{"formula": "orthorhombic Cu2MgSiSe3S", "sg": "No. 31", "case": "ISPIN = 1", "xc": "r2SCAN+rVV10", "computed lowest direct bandgap [eV]": 1.63}
{"formula": "orthorhombic InAsSe", "sg": "No. 55", "xc": "HSE06 hybrid DFT", "computed lowest direct bandgap [eV]": 1.38}
{"formula": "rhombohedral HgGa4Sb4Te", "sg": "No. 160", "xc": "HSE06 hybrid DFT", "computed lowest direct bandgap [eV]": 0.45, "crystal density [g/cm3]": 6.04, "energy above the convex hull of competing phases [meV per atom]": 7}
{"formula": "monoclinic Cu2CdSiTeS3", "sg": "No. 8", "xc": "HSE06 hybrid DFT", "computed lowest direct bandgap [eV]": 1.83}
{"formula": "rhombohedral PbNd3O6", "sg": "No. 148", "xc": "HSE06 hybrid DFT", "remark": "4f levels left out", "computed lowest direct bandgap [eV]": 3.06, "computed band gap in the presence of spin-orbit coupling [eV]": 2.91}
{"formula": "orthorhombic GaTa4Te6Se2", "sg": "No. 44", "xc": "HSE06 hybrid DFT", "computed lowest direct bandgap [eV]": 0.62}
{"formula": "monoclinic Ba3In2P4", "sg": "No. 15", "xc": "HSE06 hybrid DFT", "computed lowest direct bandgap [eV]": 1.82}
{"formula": "orthorhombic BaSbO2Cl", "sg": "No. 63", "xc": "HSE06 hybrid DFT", "computed lowest direct bandgap [eV]": 4.04}
{"formula": "hexagonal InGaS3", "sg": "No. 169", "experimental value": "band gap 2.73 eV (imaging spectroscopic ellipsometry)", "xc": "HSE06 hybrid DFT", "computed lowest direct bandgap [eV]": 3.22, "computed band gap in the presence of spin-orbit coupling [eV]": 3.19}
{"formula": "orthorhombic GaO", "sg": "No. 44", "xc": "HSE06 hybrid DFT", "computed lowest direct bandgap [eV]": 2.84}
{"formula": "rhombohedral RbScO2", "sg": "No. 166", "xc": "HSE06 hybrid DFT", "computed lowest direct bandgap [eV]": 5.32}
{"formula": "tetragonal CuMg2GaS4", "sg": "No. 121", "xc": "HSE06 hybrid DFT", "computed lowest direct bandgap [eV]": 2.96, "computed band gap in the presence of spin-orbit coupling [eV]": 2.95}
{"formula": "SrGa2As2", "sg": "P2/m", "xc": "HSE06 hybrid DFT", "computed lowest direct bandgap [eV]": 0.87}
{"formula": "triclinic Ba4ZrN4", "sg": "No. 2", "xc": "HSE06 hybrid DFT", "computed lowest direct bandgap [eV]": 1.81, "computed band gap in the presence of spin-orbit coupling [eV]": 1.81, "crystal density [g/cm3]": 5.72, "energy above the convex hull of competing phases [meV per atom]": 41}
{"formula": "Li2CaGeO4", "sg": "I-42m", "xc": "HSE06 hybrid DFT", "computed lowest direct bandgap [eV]": 6.29}
{"formula": "cubic RbSm3F10", "sg": "No. 225", "xc": "HSE06 hybrid DFT", "remark": "4f levels left out", "computed lowest direct bandgap [eV]": 9.00, "computed band gap in the presence of spin-orbit coupling [eV]": 8.99}
{"formula": "orthorhombic CsEr2Cu3Se5", "sg": "No. 63", "xc": "HSEsol", "remark": "4f levels left out", "computed lowest direct bandgap [eV]": 2.20, "computed band gap in the presence of spin-orbit coupling [eV]": 1.97}
{"formula": "monoclinic BaSn3S4", "sg": "No. 14", "xc": "HSE06 hybrid DFT", "computed lowest direct bandgap [eV]": 1.62}
{"formula": "LiNbO3-type ZnSnO3", "sg": "R3c", "experimental value": "band gap 3.4 eV", "xc": "HSE06 hybrid DFT", "computed lowest direct bandgap [eV]": 3.20, "crystal density [g/cm3]": 6.87, "energy above the convex hull of competing phases [meV per atom]": 42}
{"formula": "Hg2CdSeS2", "sg": "Imm2", "xc": "r2SCAN+rVV10", "computed lowest direct bandgap [eV]": 0.14}
{"formula": "trigonal NaLiZnSe2", "sg": "No. 156", "xc": "r2SCAN meta-GGA", "computed lowest direct bandgap [eV]": 1.71}
{"formula": "MnSn2O6", "sg": "P42/mnm", "xc": "HSE06 hybrid DFT", "computed lowest direct bandgap [eV]": 3.04, "crystal density [g/cm3]": 6.50, "energy above the convex hull of competing phases [meV per atom]": 42}
{"formula": "tetragonal Ga2SbSe4", "sg": "No. 126", "xc": "HSE06+D3", "computed lowest direct bandgap [eV]": 2.47, "crystal density [g/cm3]": 5.53, "energy above the convex hull of competing phases [meV per atom]": 7}
{"formula": "orthorhombic Y2SeS2", "sg": "No. 71", "xc": "vdW-DF-cx", "computed lowest direct bandgap [eV]": 2.13}